Nb3Ag2 in I4/mmm was studied in optB88-vdW, where its average volume per atom equals 18.0 Å³/atom. Within PBEsol, MgAgPdZn in F-43m, cubic is found to have an average volume per atom of 15.3 Å³/atom. Within MACE-MPA-0 (machine-learned potential), SrAu2Zn2 in Fmmm, orthorhombic is found to have an average volume per atom of 22.1 Å³/atom. Within optB86b-vdW+U, ordered CdS0.5Se0.25Te0.25 in I-42m, tetragonal is found to have an average volume per atom of 28.5 Å³/atom. Within r²SCAN+D3(BJ), CdI2-type HfS2 is found to have an average volume per atom of 22.2 Å³/atom. Within PET-MAD-S 1.6 (machine-learned potential), ordered Mg0.5Hg0.5Te in P3m1, trigonal (under 2 GPa pressure) is found to have an average volume per atom of 33.1 Å³/atom. ordered Hf1.5Zr0.5Sn in P-4m2, tetragonal was studied in r2SCAN, where its average volume per atom equals 22.5 Å³/atom. Within PET-OMAD-S (machine-learned potential), BaZnIn in C2/m is found to have an average volume per atom of 27.8 Å³/atom. AgLiTe in Pnma, orthorhombic was studied in r2SCAN, where its average volume per atom equals 23.5 Å³/atom. Within PET-OMAD-S+D3(BJ) (machine-learned potential), In2SSe2 in Cc, monoclinic is found to have an average volume per atom of 26.1 Å³/atom. Within HSE06, W5Mo4 in I4/mmm, tetragonal is found to have an average volume per atom of 15.6 Å³/atom. ordered La2Se0.5S1.5Po in Cm, monoclinic was studied in PBEsol, where its average volume per atom equals 30.6 Å³/atom. Within HSE06, ordered SrPdSb0.5As0.5 in C2/m, monoclinic is found to have an average volume per atom of 25.6 Å³/atom. Within r²SCAN+D3(BJ), CuCdVO4 in Cmcm is found to have an average volume per atom of 12.3 Å³/atom. Experimentally, it has a volume of 12.72 Å³/atom (diffraction). Within PBEsol, PbHgSnS3 in P3m1 is found to have an average volume per atom of 23.1 Å³/atom. Within PBEsol, CuAgB2S2Se2 in C2, monoclinic ((010)-plane biaxial strain: -1.6%) is found to have an average volume per atom of 15.9 Å³/atom. Within GFN1-xTB (tight binding), SnGeSi4 in P3m1, trigonal is found to have an average volume per atom of 23.8 Å³/atom. MgLa2Ga3 in P4/mmm was studied in r2SCAN, where its average volume per atom equals 23.7 Å³/atom. Nb2GaC MAX phase in P63/mmc, hexagonal ((0001)-plane biaxial strain: -1.5%) was studied in mBEEF, where its average volume per atom equals 14.1 Å³/atom. Within r²SCAN+SOC, HfZrCTe in P63mc is found to have an average volume per atom of 17.9 Å³/atom. TaVAl in Imma, orthorhombic was studied in HSE06, where its average volume per atom equals 15.3 Å³/atom. PtNO2F6 in Cmmm (at 1.5 GPa) was studied in HSE06+D3(BJ), where its average volume per atom equals 12.6 Å³/atom. Within r²SCAN+D3(BJ)-ATM, CdGaSbTe in R3m, rhombohedral is found to have an average volume per atom of 31.4 Å³/atom. Within LDA, HfSn3S6Te2 in P3m1 is found to have an average volume per atom of 23.2 Å³/atom. ZrPdGa in P-6m2, hexagonal was studied in r2SCAN, where its average volume per atom equals 17.2 Å³/atom. Within PBEsol, Zr4HfRu in P4/mmm, tetragonal is found to have an average volume per atom of 20.3 Å³/atom. La2RuCuC in P4/mmm, tetragonal was studied in HSE06, where its average volume per atom equals 21.7 Å³/atom. Within PBEsol, RhPt5 in P2/m, monoclinic is found to have an average volume per atom of 14.8 Å³/atom. FeRh4Ge3 in P4/mmm was studied in HSE06, where its average volume per atom equals 13.8 Å³/atom. Within MS-PBEl, NiCoO2 in R-3m, rhombohedral is found to have an average volume per atom of 9.6 Å³/atom. Within PBEsol, zinc-blende CdSe is found to have an average volume per atom of 28.1 Å³/atom. As measured, CdSe (P63mc) has a volume of 28.05 Å³/atom (diffraction). ordered In0.5Ga0.5Te in R-3m, rhombohedral was studied in HSE06, where its average volume per atom equals 27.7 Å³/atom.